DFT results

Q: What does r²SCAN give for wurtzite-derived Mg2SbN3?
A: The theoretical minimum direct band gap is 1.98 eV.

Task: estimate the HSE result for Ba6SbP3 (space group P21/m).
Answer: theoretical minimum direct band gap 1.09 eV and theoretical band gap including spin-orbit coupling 1.05 eV

Q: What does HSE give for zincblende beryllium telluride?
A: The theoretical minimum direct band gap is 4.49 eV and the theoretical band gap including spin-orbit coupling is 2.38 eV.
When it is measured, the smallest direct gap is 4.1 eV (298 K) and the band gap is 2.8 eV.

Task: estimate the HSE result for orthorhombic strontium zirconium oxide (space group No. 62).
Answer: theoretical minimum direct band gap 5.34 eV and theoretical band gap including spin-orbit coupling 5.31 eV

Task: estimate the HSE result for Sr2LuBiO6 (space group P21/c).
Answer: theoretical minimum direct band gap 3.90 eV and theoretical band gap including spin-orbit coupling 3.59 eV

Q: What does HSE give for Hf1 O6 Si2 (space group No. 15)?
A: The theoretical minimum direct band gap is 7.52 eV and the theoretical band gap including spin-orbit coupling is 7.43 eV.

Task: estimate the HSE result for InGaO3 II.
Answer: theoretical minimum direct band gap 3.51 eV and theoretical band gap including spin-orbit coupling 3.28 eV
In experiments on InGaO3 (β-Ga2O3 type, C2/m), the band gap is 3.3 eV (approximate).

Task: estimate the r²SCAN result for Cs1 Cu2 Sc3 Se6 (space group No. 12).
Answer: theoretical minimum direct band gap 1.08 eV

Q: What does r²SCAN give for tetragonal silicon(IV) sulfide (space group No. 122)?
A: The theoretical minimum direct band gap is 3.70 eV.

Q: What does HSE give for YIn(BO3)2 (space group R-3)?
A: The theoretical minimum direct band gap is 6.29 eV.

Task: estimate the HSE result for S3 Se1 Zn4 (space group No. 160).
Answer: theoretical minimum direct band gap 2.72 eV and theoretical band gap including spin-orbit coupling 2.60 eV

Q: What does HSE give for Al1 C1 O1 Sc1 (space group No. 186)?
A: The theoretical minimum direct band gap is 3.45 eV.

Task: estimate the HSE result for β-gallium oxide hydroxide.
Answer: theoretical minimum direct band gap 5.21 eV and theoretical band gap including spin-orbit coupling 5.21 eV
When GaO(OH) (Pnma) is measured, the band gap is 4.9 eV (nanostructure, UV-vis absorption). When GaO(OH) (α, orthorhombic, Pnma) is measured, the optical gap is 5.27 eV (direct allowed, sol-gel film on quartz annealed at 300 C, UV-VIS absorption).

Q: What does HSE give for Ga2 In1 N3 (space group No. 8)?
A: The theoretical minimum direct band gap is 1.92 eV and the theoretical band gap including spin-orbit coupling is 1.92 eV.

Task: estimate the HSE result for Ca1 O3 (space group No. 41).
Answer: theoretical minimum direct band gap 4.67 eV

Q: What does HSE give for SrHfO3 (space group Pnma)?
A: The theoretical minimum direct band gap is 5.86 eV and the theoretical band gap including spin-orbit coupling is 5.75 eV.
In the lab, SrHfO3 (Pnma) shows a band gap of 6.1 eV (film, spectroscopic ellipsometry).